Computed values

When Se8Sn3Zr (space group P-3m1) (+1.5% biaxial strain in the (0001) plane, other dimensions held) is calculated with PBE0@PBE, the calculated Eg^dir is 1.769 eV. We ran PET-MAD-S 1.6 (machine-learned potential) on N3TiZr2 (space group C2/m) (remark: without LO-TO splitting) and found that its top zone-centre optical mode is 538 cm^-1. When LiNaS2 (space group P3m1) is calculated with GW (G₀W₀@PBE), the calculated bandgap is 2.72 eV. We ran vdW-DF2 on cubic perovskite caesium lead chloride and found that its mean atomic volume is 39.2 Å³ per atom. In experiments on it, the volume is 35.22 Å³/atom (diffraction). We ran PBE on Bi2Na2S3Te (space group Cm) and found that its shortest bond length from S to its first coordination sphere is 2.807 Å and its distance from sulfur to the furthest atom in its first coordination sphere is 3.267 Å. We ran PBEsol on HfO8TiZr2 (space group I-42m) (-1% biaxial strain in the (110) plane) and found that its total energy per atom referenced to zero strain is 0.924 meV atom⁻¹ and its avg. in-plane stress (+ = tension) is -1.380 GPa. When an atomically thin sheet of PSe3Ti (on the lattice of TiPS3) is calculated with PBEsol, the E_vac − EF is 3.93 eV. We ran HSE06 on Pb2TiSnO6 (space group Pmm2) (-1.5% biaxial strain in the (001) plane) and found that its calculated Eg^dir is 3.370 eV. We ran HSE06 on an atomically thin sheet of GeSe4Sn (+0.8% biaxial strain in its plane) and found that its electron affinity (EA) is 5.30 eV. When L21 Cu2InMn is calculated with PW91, the N(E) within ~0.2 eV of EF is 0.356 states/eV per atom, the mean magnitude of the group velocity on the Fermi surface is 7.604 10⁵ m/s, the spin polarization ratio near the Fermi energy is -12.20 % and the max. atomic spin moment ms is 3.554 μB. When AlGa2N3 (space group P63mc) (+3.38% shear strain between [0001] and [11-20]) is calculated with GW (G₀W₀@PBE), the calculated bandgap is 3.77 eV. Experiment gives AlGa2N3 (alloy, P63mc) a band gap of 4.09 eV (film, photoluminescence peak). We ran PET-OMat-S+D3(BJ) (machine-learned potential) on CoGaNa2O4 (space group C2/m) (+1.6% uniaxial strain along [010]) and found that its total energy per atom referenced to zero strain is 1.873 meV atom⁻¹ and its uniaxial tensile stress (negative in compression) is 3.816 GPa.